Calculated properties

Within HSE06, LiCdBO3 [P-6] is found to have a calculated widest gap near the Fermi level of 3.890 eV and a calculated gap between filled and empty levels of 3.890 eV. Within HSE06, a Cd-on-Zn substitution (Cd_Zn) in Mg5ZnO6 [R32, No. 155] (1 out of 4) is found to have a calculated widest gap near the Fermi level of 4.248 eV and a calculated gap between filled and empty levels of 4.248 eV. A neutral native Mn interstitial (Mn_i) in H4MnO2Br2 [C2/m, No. 12] (36-atom host supercell) was studied in DD-RSH-CAM (remark: not the ground state), where its calculated widest gap near the Fermi level equals 5.827 eV, its calculated gap between filled and empty levels equals 5.827 eV, its net spin moment of the cell equals 25 μB and its largest spin moment on one atom equals 4.458 μB. A Ge-on-Sn substitution (Ge_Sn) in strontium orthostannate [P4_2/ncm, No. 138] (1 out of 4) was studied in LDA, where its calculated widest gap near the Fermi level equals 2.890 eV and its calculated gap between filled and empty levels equals 2.890 eV. When undoped Sr2SnO4 (Cmce) is measured, the optical gap is 4.6 eV (roughly, at an unstated temperature, by optical absorption). Within r2SCAN0, I substituting for Cl (next to 1 Ag) in Cs2AgAuCl6 [I4/mmm] (1 in 24) (remark: doubtful) is found to have a calculated widest gap near the Fermi level of 2.178 eV. A neutral P-on-As antisite in a sheet of AsP5 (30-atom cell) was studied in sX-LDA, where its calculated widest gap near the Fermi level equals 1.338 eV and its calculated gap between filled and empty levels equals 1.338 eV. γ-InSe [R3m] was studied in HISS, where its calculated widest gap near the Fermi level equals 1.464 eV and its calculated gap between filled and empty levels equals 1.464 eV. As measured, it has a band gap of 1.29 eV (γ). Within SCAN0, an Al-on-Ga substitution (Al_Ga) (site 2 of 3) in In3Ga3PAs5 [Cm, No. 8] (1 out of 9) is found to have a calculated widest gap near the Fermi level of 1.834 eV and a calculated gap between filled and empty levels of 1.834 eV. SrHOI [C2/m, No. 12] was studied in r²SCAN, where its calculated widest gap near the Fermi level equals 4.653 eV and its calculated gap between filled and empty levels equals 4.653 eV. Within PBEsol, In2Ga4P5As [P3m1, No. 156] is found to have a calculated widest gap near the Fermi level of 0.722 eV and a calculated gap between filled and empty levels of 0.722 eV. A Br-on-S substitution (Br_S) (next to 2 Sn and 1 Ti) in TiSn3S8 [R-3m, No. 166] (1 out of 16) was studied in r²SCAN, where its calculated widest gap near the Fermi level equals 0.980 eV and its calculated gap between filled and empty levels equals 0.000 eV. Within HSE06, Mg3NiO4 [Cmmm, No. 65] is found to have a calculated widest gap near the Fermi level of 4.948 eV, a calculated gap between filled and empty levels of 4.948 eV and a largest spin moment on one atom of 1.732 μB. A Rb-on-Ba substitution (Rb_Ba) in Ba2LaTaO6 [C2/m, No. 12] (8.33% Rb-doped) was studied in r²SCAN, where its calculated widest gap near the Fermi level equals 4.166 eV and its calculated gap between filled and empty levels equals 0.000 eV. A neutral native I interstitial (I_i) in Zn3AsBr2I [Pm, No. 6] (28-atom host supercell) was studied in PBEsol, where its calculated widest gap near the Fermi level equals 1.406 eV and its calculated gap between filled and empty levels equals 0.000 eV. Within mBJ, a Sr-on-Pb substitution (Sr_Pb) in tetragonal PTO [P4mm, No. 99] (1 out of 8) is found to have a calculated widest gap near the Fermi level of 2.264 eV and a calculated gap between filled and empty levels of 2.264 eV. GeSiCSn [I2_12_12_1, No. 24] was studied in r2SCAN+SOC, where its calculated widest gap near the Fermi level equals 0.572 eV and its calculated gap between filled and empty levels equals 0.572 eV. A neutral In vacancy defect (Vac_In) in indium arsenate [Cmcm, No. 63] (36-atom host supercell) was studied in r2SCAN+D3(BJ), where its calculated widest gap near the Fermi level equals 1.785 eV and its calculated gap between filled and empty levels equals 0.236 eV. Fe substituting for Ni in wolframite-type NiMoO4 [P2/c] (1 in 4) was studied in r2SCAN+rVV10 (remark: not the ground state), where its calculated widest gap near the Fermi level equals 1.018 eV and its calculated gap between filled and empty levels equals 0.000 eV. In the lab, undoped NiMoO4 (P2/c) shows a band gap of 1.7 eV (polycrystal, 295 K, optical reflectance edge). Within HSE06, a neutral Hg vacancy defect (Vac_Hg) (next to 2 S and 2 Te) in Cd2Hg2STe3 [P1, No. 1] (32-atom host supercell) is found to have a calculated widest gap near the Fermi level of 0.810 eV and a calculated gap between filled and empty levels of 0.000 eV. A neutral native Nb interstitial (Nb_i) in Sc2TaNbO8 [P2, No. 3] (24-atom host supercell) was studied in mBJ, where its calculated widest gap near the Fermi level equals 2.463 eV and its calculated gap between filled and empty levels equals 0.726 eV. m-zirconium dioxide was studied in AM05, where its calculated widest gap near the Fermi level equals 3.684 eV and its calculated gap between filled and empty levels equals 3.684 eV. When it is measured, the band gap is 5.5 eV. Within HSE06, Ti substituting for Zn (site 1 of 3) in 6H-ZnS [P63mc] (1 in 18) (remark: doubtful) is found to have a calculated widest gap near the Fermi level of 1.617 eV. Experiment gives undoped ZnS (6H, P63mc) a band gap of 3.84 eV. A Mg-on-Sc substitution (Mg_Sc) in Cs2ScCl5 [P4/mmm, No. 123] (1 out of 4) was studied in HSE06, where its calculated widest gap near the Fermi level equals 4.817 eV, its calculated gap between filled and empty levels equals 0.286 eV, its net spin moment of the cell equals 1 μB and its largest spin moment on one atom equals 0.188 μB. La2W2O9 [P-1, No. 2] was studied in r²SCAN, where its calculated widest gap near the Fermi level equals 3.449 eV and its calculated gap between filled and empty levels equals 3.449 eV.